Q: What does DFT-PBE give for Ti3MoC2Se2 (P3m1)?
A: The density is 6.43 g/cm³, the E$_{compound}$ − E$_{competing}$ phases is 63 meV per atom, the cohesive energy (E$_{coh}$) is 6.22 eV/atom and the D(E$_F$) is 0.57 per eV per atom.

Task: estimate the DFT-HSE06 result for CsLa2CuSe4 (Cmcm).
Answer: calculated band gap 1.83 eV

Task: estimate the r2SCAN+U result for WF$_3$ (Fd-3m).
Answer: density 4.65 g/cm³ and E$_{compound}$ − E$_{competing}$ phases 29 meV per atom

Q: What does DFT-r2SCAN give for Ta$_3$Co$_2$Si (Fd-3m) (remark: the magnetic order is undecided)?
A: The magnetic moment is 0.34 μ_B/atom.

Task: estimate the DFT-r2SCAN result for Ba$_3$Ru$_2$Nb$_2$O$_{12}$ (P4/mmm).
Answer: magnetic moment 0.22 μ_B/atom

Task: estimate the DFT-r2SCAN result for VCr$_4$GeB$_2$ (I4/mcm).
Answer: mean atomic volume 10.7 Å³/atom

When CaSO4·2H2O (C2/c) is measured, the volume is 10.31 Å³/atom (293 K, diffraction).
Q: What does r2SCAN+rVV10 give for gypsum (CaSO$_4$·2H$_2$O)?
A: The mean atomic volume is 10.0 Å³/atom.

Task: estimate the DFT-r2SCAN result for NaSnBi (P6$_3$mc).
Answer: mean atomic volume 33.3 Å³/atom

Q: What does r2SCAN+rVV10 give for EuCN2 (Pnma)?
A: The magnetic moment is 1.75 μ_B/atom.

Task: estimate the DFT-PBE result for FeTa3O2 (Cmcm).
Answer: density 13.70 g/cm³, E$_{compound}$ − E$_{competing}$ phases 607 meV per atom, cohesive energy (E$_{coh}$) 6.72 eV/atom and D(E$_F$) 0.50 per eV per atom

Task: estimate the DFT-r2SCAN result for LiPr2S2F3 (Immm).
Answer: mean atomic volume 16.3 Å³/atom

Task: estimate the r2SCAN+U fit to orders, Monte Carlo result for Ni3Fe3O8 (Imm2) (transition: Curie).
Answer: Curie temperature from energy mapping 700 K

Q: What does r2SCAN+U+rVV10 give for K2NiMnCl6 (P4/mmm)?
A: The magnetic moment is 0.00 μ_B/atom.

Task: estimate the r2SCAN+rVV10 result for NaFe$_2$O$_3$ (P-3m1).
Answer: maximum local magnetic moment 3.54 Bohr magnetons, volume magnetization μ$_{0M}$ 0.00 T and magnitude of the spin polarization at the Fermi level 0.0 %

Q: What does r2SCAN+rVV10 give for ScHTe (P-6m2)?
A: The formation energy per atom is -1.09 eV/atom.

Experiment gives HgF (I4/mmm) a volume of 18.25 Å³/atom (diffraction).
Q: What does DFT-r2SCAN give for HgF (I4/mmm)?
A: The mean atomic volume is 18.5 Å³/atom.

Q: What does DFT-r2SCAN give for Lu$_6$VSb$_2$ (P-6)?
A: The magnetic moment is 0.37 μ_B/atom.

Task: estimate the DFT-HSE06 result for NaZnSb (P4/nmm).
Answer: calculated smallest valence-to-conduction band separation at the same k-point 0.10 eV

Q: What does r2SCAN+rVV10 give for PaO$_2$F (Cmcm)?
A: The formation energy per atom is -3.86 eV/atom.

In experiments on MnBr2 (CdI2 type, P-3m1), the density is 4.385 g/cm³ (298 K, pycnometry in toluene). In experiments on MnBr2 (P-3m1), the cohesive energy is 209.4 kcal/mol (experimental atomization energy per formula unit).
Task: estimate the r2SCAN+rVV10 result for MnBr$_2$ (C2/m).
Answer: density 4.62 g/cm³, E$_{compound}$ − E$_{competing}$ phases 24 meV per atom and cohesive energy (E$_{coh}$) 3.34 eV/atom

Task: estimate the DFT-r2SCAN result for Ca$_2$MgMoO$_6$ (R3).
Answer: calculated band gap 2.91 eV

Q: What does PBEsol+DMFT at 600 K, paramagnetic give for Mn$_2$N (P4/nmm) (double counting: following, kelvin: 600)?
A: The DMFT gap in the paramagnetic phase is 0.0 eV, the largest dynamically screened local magnetic moment along a single axis in the paramagnetic phase (DMFT) is 4.2 Bohr magnetons and the largest DMFT instantaneous local moment m$_{inst}$ along the spin quantisation axis is 4.27 Bohr magnetons.

Task: estimate the DFT-r2SCAN result for Li2RuF6 (P42/mnm).
Answer: formation energy per atom -2.57 eV/atom

Measurements on LiFe6Ge6 (hexagonal, P6/mmm) find a density of 7.21 g/cm³ (directly measured, not X-ray density).
Q: What does DFT-r2SCAN give for LiFe6Ge6 (P6/mmm)?
A: The density is 7.31 g/cm³, the E$_{compound}$ − E$_{competing}$ phases is 2 meV per atom, the cohesive energy (E$_{coh}$) is 4.16 eV/atom and the D(E$_F$) is 0.41 per eV per atom.